First-principles data

Calculations on monoclinic Zr₄BN (P2/m) with r²SCAN yield a net spin moment of 0.00 μB/atom. With r²SCAN, we obtain for a fluorine interstitial in rhombohedral Hf₅N₄ (R3̄m) an E_b of one added F atom of 2.94 eV, a volume occupied by a single inserted F atom of 9.2 Å³ and a ΔM_tot of the cell on adding one F atom of 0.00 μ_B. With BEEF-vdW, we obtain for interstitial O in Ca2Ga3 (Fdd2) an E_b of one added O atom of 3.88 eV, a volume occupied by a single inserted O atom of 10.5 Å³ and a ΔM_tot of the cell on adding one O atom of 0.00 μ_B. With r²SCAN, we obtain for monoclinic AgCr(SO₄)₂ (C2/m) a G-modulus of 28 GPa and an elastic modulus of 71 GPa. With r2SCAN+rVV10, we obtain for NaIn2PSe2 (I-4m2) a calculated band gap of 1.26 eV. Calculations on orthorhombic Y₂Mo₃Si₄ (Pnma) with r²SCAN yield an elongation of the equilibrium crystal shape of 1.08, a Wulff shape flatness of 1.012, a percentage area of the main crystallographic form in the equilibrium habit of 19 %, a mean surface energy of the equilibrium morphology of 1.87 J m-2, a formation energy E_f of 5 nm NPs of -0.444 eV per atom and a particle sphericity from the Wulff construction of 0.95. Calculations on orthorhombic Zr₂CuGe₄ (010) (Cmcm) (slab: large) with the study of adsorption in HSE06+D4 (starting from r2SCAN's structures) yield a ΔE_ads(OH) at the HSE06-D4 level of -0.222 eV. Calculations on orthorhombic Fe₃Al₂Si₄ (114) (Cmcm) (no spin) with r²SCAN yield an E_surf of 2.01 J m-2. With a hybrid's calculation of manganese's light (HSE06 ΔSCF on r2SCAN+U's structure, scaled to measurement), we obtain for cubic perovskite potassium magnesium fluoride an E_em(Mn²⁺) of 2.145 eV. Calculations on tetragonal MnCo₈ (I4/mmm) with r²SCAN yield a net spin moment of 2.00 μB/atom. Calculations on the (010) surface of Ti4TaMo (C2/m) with r²SCAN yield a WF of 4.43 eV. With HSE, we obtain for monoclinic Pd₂P₂O₇ (palladium pyrophosphate) (C2/c) a calculated band gap of 2.87 eV.